FeCoC (P2/m), AFM ↑↑↓↓
functional: DFT (LDA)
net magnetic moment μ: 0.00 μB/atom

Cd₂Hg₂ZnSe₃S₂ (Cm), +1% (100) biaxial strain
functional: DFT (r2SCAN)
volume: 26.6 Å³/atom

RaAs₂O₆ (P3̄1m), ε_[11̄00] = +2.4%, uniaxial
functional: DFT-PBEsol
remark: doubtful
hole effective mass m_h* harmonically averaged over directions: 2.191 m_e

BaAl₄Se₇ (C2/c)
functional: DFT (r2SCAN)
volume: 29.1 Å³/atom
experimental value: BaAl4Se7 (Pc): volume = 25.32 Å³/atom (93 K, diffraction)

epsilon-InSe, uniaxial strain ∥ [112̄0]: +3.6%, transverse dimensions constant
functional: HSE06+D3
mean nearest-neighbour (NN) spacing: 2.647 angstrom
smallest first-neighbour distance of indium: 2.647 angstrom
maximum first-shell bond length around indium: 2.798 angstrom

Ni₇Mg (Fm3̄m)
functional: TM
E_f: 0.00 eV/atom

Rh3Ni3Ru2Al8 (P4/mmm), -0.5% biaxial strain in the (001) plane
functional: r²SCAN+SOC
volume: 12.6 Å³/atom

CoCu₆Al₇ (P2/m)
functional: vdW-DF
remark: doubtful: it includes the strain energy of another functional's geometry
E_f: -0.20 eV/atom

InGaAlP₃ (I4mm)
functional: r²SCAN-L
volume: 19.3 Å³/atom

CoPd₂Ni₂ (I4mm)
functional: hybrid DFT (HSE06)
remark: doubtful: it includes the strain energy of another functional's geometry
E_f: -0.14 eV/atom

TiSi₂O₆ (C2), sheared by +1.8% between the [001] and [010] axes
functional: DFT-PBEsol
calculated energy gap: 4.35 eV

Ca2BiInS5 (Cmc21), at 4 GPa
functional: hybrid DFT (HSE06)
calculated energy gap: 2.40 eV

MgBe₃Te₄ (P4̄3m)
functional: hybrid DFT (HSE06)
calculated minimum direct energy gap: 2.791 eV

Cr₂MoVN₄ (P3m1), P3m1-ordered, unlike-pair fraction 9%
functional: PBEsol+DMFT
largest local d moment surviving at long times in the paramagnet: 0.607 μ_B
highest instantaneous on-site magnetic moment of the d electrons: 1.991 μ_B
quasiparticle mass enhancement: 1.463

Fe₆RuGe (P4/mmm)
functional: DFT-PBEsol
net magnetic moment μ: 1.63 μB/atom

TaV₅ (P3̄m1)
functional: PET-OMat-S (machine-learned potential)
K_0: 166 GPa

SrZn2Sb2 (P-3m1), -1.2% uniaxial strain along [1-100]
functional: DFT (r2SCAN)
mean transverse normal strain: 0.269 %

orthorhombic Sr₂Ge (Pnma)
functional: DFT-PBEsol
conduction-band effective mass: 0.15 m_e

Ti₂Mo₂SSe₇ (P3m1)
functional: rev-vdW-DF2
density of states within about 0.4 eV of the Fermi energy: 0.306 states/eV per atom

CrPd₃ (I4/mmm), at p = 5 GPa
functional: DFT (r2SCAN)
volume: 14.4 Å³/atom

La₃NiN₃ (P4/mmm)
functional: DFT-PBEsol
calculated energy gap: 0.00 eV

Pt₇Al (Fm3̄m)
functional: hybrid DFT (HSE06)
E_f: -0.40 eV/atom

In₄S₂Se₃Te (Pm), at p = 4.5 GPa
functional: r²SCAN+D3(BJ)
median energy of optical transitions: 4.301 eV

Eu₂CuAu₃Sn₄ (C222)
functional: PET-OMat-S (machine-learned potential)
lowest zone-center optical phonon frequency (negative if imaginary): -46.58 cm⁻¹